When the (110) surface of Ca4Mg3 in I4/mmm is calculated with r2SCAN, the work function is 3.12 eV.

We ran HSE06 on β-V2O5 in P21/m and found that its calculated least direct gap is 3.22 eV. Experiment gives V2O5 (Pmmn) a smallest direct gap of 2.3 eV (powder, diffuse reflectance).

When Si on P's site in β-CdP2 in P43212 is calculated with r2SCAN, against HSE06's band edges, the defect's donor level, below the conduction-band bottom is 1.87 eV, the defect's acceptor level, above the valence-band top is 0.73 eV and the defect's deepest level, from the nearer band edge is 0.73 eV.

We ran r2SCAN on AgAsO3 in R-3 and found that its shear modulus is 32 GPa and its Young's modulus is 88 GPa.

We ran r2SCAN+rVV10 on HgGa4Sb4Te in I-4 and found that its volume is 29.7 Å³/atom.

We ran r2SCAN on ZrAu3 in Pmmn and found that its formation energy is -0.55 eV/atom.

We ran r2SCAN on Ba2InBi3 in Pnma and found that its bulk modulus is 27 GPa.

When defect chalcopyrite CdGa2Se4 in I-4 is calculated with HSEsol, the volume is 25.2 Å³/atom. As measured, it has a volume of 25.28 Å³/atom (diffraction).

When tetragonal NaTaO3 in P4/mbm is calculated with HSE06, the calculated band gap is 3.81 eV. In the lab, NaTaO3 (orthorhombic perovskite, Pnma) shows a band gap of 4.0 eV.

We ran r2SCAN, against HSE06's band edges on W on V's site in Bi4V2O11 in P21/c and found that its defect's donor level, below the conduction-band bottom is 1.04 eV, its defect's acceptor level, above the valence-band top is 3.45 eV and its defect's deepest level, from the nearer band edge is 1.04 eV.

We ran r2SCAN on HfZr2O in C2/c and found that its density is 8.84 g/cm³, its energy above competing phases is 6 meV/atom, its cohesive energy is 6.64 eV/atom and its states at Fermi level is 0.30 per eV per atom.

When Sr3Lu4O9 in R3 (site: Sr1) is calculated with r2SCAN+U, at the ground state's structure, the estimated depth of Ce³⁺'s 5d level below the conduction band is 0.36 eV.

We ran GW (G₀W₀@r2SCAN) on Sr2GeSe4 in Ama2 (start: r²SCAN) and found that its calculated band gap is 3.39 eV. As measured, Sr2GeSe4 (Ama2) has a band gap of 2.0 eV (optical).

We ran r2SCAN+rVV10 on the (1 0 0) surface of TiSeI in P21/m and found that its work function is 4.72 eV.

We ran r2SCAN on Ta4CN in C2/m and found that its lowest plasma frequency of any direction is 5.21 eV, its highest plasma frequency of any direction is 5.95 eV, its plasma frequency along a is 5.93 eV, its plasma frequency along b is 5.21 eV, its plasma frequency along c is 5.48 eV and its root-mean-square Fermi velocity is 6.54 10⁵ m/s.

We ran HSE06 on Ba5Cr5O14 in P-3m1 and found that its calculated least direct gap is 1.98 eV, its density is 5.74 g/cm³ and its energy above competing phases is 7 meV/atom.